Calculated properties

When a 2D sheet of Sb (+2% biaxial strain in its plane) is calculated with MACE-MPA-0 (machine-learned potential), the strain-induced change in total energy is 6.477 meV per atom and the mean normal membrane stress (tension positive) is 0.909 N/m. When TaNbTe8 (P422) is calculated with LAK, the formation energy from the elements is -0.23 eV per atom. We ran SCAN on SnRb4O4 (P-1) (+3% uniaxial strain along [100]) and found that its electron effective mass m* is 0.41 m_0. We ran DFT (PBE) on TaGe (F-43m) (at 4 GPa) and found that its calculated band gap is 0.00 eV. When MoW3S8 (P-6m2) (+2.25% biaxial strain in the (0001) plane) is calculated with GFN1-xTB (tight binding), the electron effective mass m* is 0.80 m_0. We ran WC on Ni3Co3Fe2 (Pmmm) and found that its DOS near E_F (about ±0.2 eV) is 0.805 states/eV per atom, its spin polarization near the Fermi level is -58.27 % and its largest atomic spin magnetic moment is 2.730 Bohr magnetons. When Ge3Si3N8 (C2) (+1.2% biaxial strain in the (010) plane) is calculated with PET-OMat-S (machine-learned potential), the strain-induced change in total energy is 3.126 meV per atom and the mean in-plane stress σ_∥ (positive = tensile) is 3.873 GPa. When TiCaO2Cl2 (Pmm2) is calculated with vdW-DF-cx, the formation energy from the elements is -2.74 eV per atom. When PtNiGeSi (P4mm) is calculated with WC, the DOS near E_F (about ±0.2 eV) is 0.266 states/eV per atom and the average v_F is 6.091 10⁵ m/s. We ran DFT (PBEsol) on OsZnBa2O6 (Fm-3m) and found that its DOS near E_F (about ±0.2 eV) is 0.486 states/eV per atom, its spin polarization near the Fermi level is 86.35 % and its largest atomic spin magnetic moment is 1.251 Bohr magnetons. When Ga2InBiO6 (P-3m1) is calculated with DFT-LDA (remark: without LO-TO splitting), the maximum zone-center phonon frequency (no LO-TO splitting) is 673 1/cm. We ran PET-OMat-S (machine-learned potential) on AlPtMo3Nb3 (Pmm2) and found that its min. optical phonon freq. at Γ (imag. as negative) is 103.7 1/cm. When PbSi3CGe3 (Pmm2) is calculated with PET-OMAD-S (machine-learned potential), the mean atomic volume is 19.4 Å3/atom. We ran DFT (PBEsol) on Cd4SrBaSi4 (Cm) (+2% biaxial strain in the (001) plane) and found that its mean atomic volume is 23.3 Å3/atom. We ran PBE+D3(BJ) on MoSSe (P3m1) and found that its cell length a is 3.211 Å, its unit-cell parameter c is 24.78 Å, its crystal density is 6.213 g/cm^3, its average nearest-neighbor distance is 2.454 Å, its shortest Se–neighbor distance in the first coordination shell is 2.514 Å and its largest Se–ligand distance in the first coordination shell is 2.524 Å. Experimentally, MoSSe (P3m1) has a = 3.25 Å (film, 1 layer, 13 K, STM height profile). We ran DFT-LDA on Cr2S3 (R-3) (+0.8% uniaxial strain along [0001]) and found that its cell length a is 5.661 Å, its unit-cell parameter c is 16.09 Å, its crystal density is 4.468 g/cm^3, its average nearest-neighbor distance is 2.306 Å, its shortest Cr–neighbor distance in the first coordination shell is 2.303 Å and its largest Cr–ligand distance in the first coordination shell is 2.340 Å. Experiment gives unstrained Cr2S3 (rhombohedral, R-3) a density of 3.92 g/cm³ (theoretical density). Experiment gives unstrained Cr2S3 (β (hR10), R-3) a = 5.937, c = 16.698 Å. When dhcp Al (P63/mmc) is calculated with PET-OMAD-S (machine-learned potential) (remark: without LO-TO splitting), the maximum zone-center phonon frequency (no LO-TO splitting) is 315 1/cm. We ran PBEsol+D3(BJ) on Mg2SSe (R-3m) and found that its electron effective mass m* is 0.30 m_0. When MoTiN2 (P-3m1) (on the lattice of ZrMoN2) is calculated with r2SCAN+rVV10 (remark: doubtful), the DOS near E_F (about ±0.2 eV) is 0.328 states/eV per atom. We ran r2SCAN meta-GGA on TiO2 (P3121) (-0.5% uniaxial strain along [11-20]) and found that its strain-induced change in total energy is 0.080 meV per atom and its uniaxial stress (tension positive) is -0.249 GPa. We ran PET-MAD-S 1.6 (machine-learned potential) on scheelite WSrO4 (+2.4% uniaxial strain along [001]) and found that its mean atomic volume is 14.8 Å3/atom. When 3R-InSe is calculated with DFT (PBEsol), the calculated minimum direct energy gap is 0.205 eV. Measurements on it find a smallest direct gap of 1.35 eV (rhombohedral). When FeB-type MnB (Pnma) is calculated with DFT (PBE), the DOS near E_F (about ±0.2 eV) is 0.492 states/eV per atom, the spin polarization near the Fermi level is 28.46 % and the largest atomic spin magnetic moment is 1.898 Bohr magnetons. We ran DFT (PBEsol) on low quartz (SiO2) (-4.5% biaxial strain in the (0001) plane) and found that its static k value is 4.9. In the lab, unstrained SiO2 (quartz, P3121) shows a static permittivity of 4.58.